Crystal; Symmetry; Case; Theory; Remark; Result; measured
ordered Ge0.125Si0.875; P-4m2, no. 115; Ge(Si)^0 defect (site 1 of 4), supercell of 64 atoms; DD-RSH-CAM; -; "calculated widest gap near the Fermi level 1.042 eV; calculated gap between filled and empty levels 1.042 eV"; -
orthorhombic RbKPdBr4; Pmmm; neutral potassium antisite on the rubidium site, cell size N_atoms = 28; DD-r2SCANH; doubtful; calculated widest gap near the Fermi level 4.289 eV; -
Rb4KF5; Immm, #71; neutral K on the Rb site (site 2 of 2), 30-atom supercell; HSE06; -; "calculated widest gap near the Fermi level 7.579 eV; calculated gap between filled and empty levels 7.579 eV"; -
Ruddlesden-Popper strontium orthotitanate; I4/mmm, no. 139; -; DD-RSH-CAM; -; "calculated widest gap near the Fermi level 4.915 eV; calculated gap between filled and empty levels 4.915 eV"; band gap 3.52 eV (powder, 295 K, diffuse reflectance)
Mo2SSeTe2; -; sheet; HSE12; -; "calculated widest gap near the Fermi level 1.927 eV; calculated gap between filled and empty levels 1.927 eV"; -
ScHfTaO6; P42nm; neutral Sc vacancy, 36-atom cell; r2SCAN+D3(BJ); -; "calculated widest gap near the Fermi level 3.160 eV; calculated gap between filled and empty levels 0.000 eV"; -
ordered Cd0.5Zn0.5Se0.5Te0.5; I2_12_12_1, no. 24; V(Te)^0 defect (site 2 of 2), supercell of 32 atoms; HSE06; -; "calculated widest gap near the Fermi level 1.686 eV; calculated gap between filled and empty levels 1.686 eV"; -
PtHf2S6; P-3m1, no. 164; V(Hf)^0 defect, supercell of 36 atoms; OFR2; doubtful: the moment doesn't fit the electron count, so bands are partly filled on this k-mesh; "calculated widest gap near the Fermi level 0.277 eV; calculated gap between filled and empty levels 0.000 eV"; -
wadsleyite (magnesium orthosilicate); Imma, no. 74; Fe(Mg) defect (site 2 of 3), substituted fraction x = 1/16; HSE06; -; "calculated widest gap near the Fermi level 4.170 eV; calculated gap between filled and empty levels 4.170 eV; net spin moment of the cell 4 μB; largest spin moment on one atom 3.544 μB"; undoped Mg2SiO4 (forsterite, Pnma): band gap 8.4 eV (single crystal)
ordered Hf0.75Ti0.25S0.5Se1.5; C2/m, no. 12; V(S)^0 defect, supercell of 36 atoms; r2SCAN+rVV10; -; "calculated widest gap near the Fermi level 0.756 eV; calculated gap between filled and empty levels 0.000 eV"; -
CaGa2As2O7; R32; neutral O vacancy (2-fold site), 36-atom cell; r2SCAN+D4; -; "calculated widest gap near the Fermi level 4.239 eV; calculated gap between filled and empty levels 4.239 eV"; -
Zn2In3AlO8; R-3m; -; HSE06; -; "calculated widest gap near the Fermi level 3.342 eV; calculated gap between filled and empty levels 3.342 eV"; -